We ran PBEsol on wurtzite MgTe in P6$_{3}$mc (-1% uniaxial strain along [11-20]) and found that its atomic volume is 33.3 A^3/atom. As measured, unstrained MgTe (P63mc) has a volume of 32.42 Å³/atom (diffraction).